First-principles data

[HSE06] MgGa2Se4 in R-3m, #166: calculated band gap = 1.3 eV [measured: band gap 2.2 eV (290 K, optical absorption)]
[r2SCAN] FeCoGe2 in P2_1, #4: formation energy = 0.0 eV per atom
[r2SCAN] Mn2PN3 in Cmc2_1, #36: density = 4.61 g/cm³, cohesive energy = 4.71 eV/atom
[r2SCAN+U] Mn2GeO4 in Pbam, #55: density = 5.66 g/cm³, energy above competing phases = 17 meV/atom [measured: density 5.68 g/cm³ (δ, Sr2PbO4 type, X-ray density)]
[r2SCAN+rVV10] Hg3SbO2F6 in R-3m, #166: plasma frequency along a = 3.46 eV, plasma frequency along b = 3.46 eV, plasma frequency along c = 1.57 eV, highest plasma frequency of any direction = 3.46 eV
[HSEsol] CsCuHfSe3 in Cmcm, #63: calculated least direct gap = 1.08 eV, calculated band gap with spin-orbit coupling = 1.02 eV, density = 6.57 g/cm³, energy above competing phases = -24 meV/atom [measured: band gap 1.2 eV (powder, diffuse reflectance)]
[Boltzmann equation in the hybrid HSE06] gamma-LiBO2, temperature: 300: mean lattice thermal conductivity at 300 K by the Boltzmann equation in HSE06 = 36.12 W/(m K), lattice thermal conductivity in its worst direction at 300 K by the Boltzmann equation in HSE06 = 35.12 W/(m K), ratio of the best direction's lattice thermal conductivity to the worst's at 300 K by the Boltzmann equation in HSE06 = 1.09, mean width of the phonons, as a share of their frequency, at 300 K by the Boltzmann equation in HSE06 = 0.80 %, share of the lattice thermal conductivity that is tunnelling between modes at 300 K by the Boltzmann equation in HSE06 = 1.00 %
[r2SCAN+rVV10] RhTa5O14 in P2/c, #13: bulk modulus = 157 GPa
[HSEsol] MgNi3O4 in Pm-3m: largest atomic moment = 1.65 μB, magnetisation = 0.00 T, lead of parallel spins over the best other order = -135 meV per magnetic atom
[PBEsol] Co2Be2B in P-3m1, #164: shear modulus = 49 GPa, Young's modulus = 135 GPa
[HSE06+D3] Na2Li2CaBi2 in R-3m, #166: volume = 24 Å³ per atom
[r2SCAN] VFeRuAl in F-43m, #216: volume = 12 Å³ per atom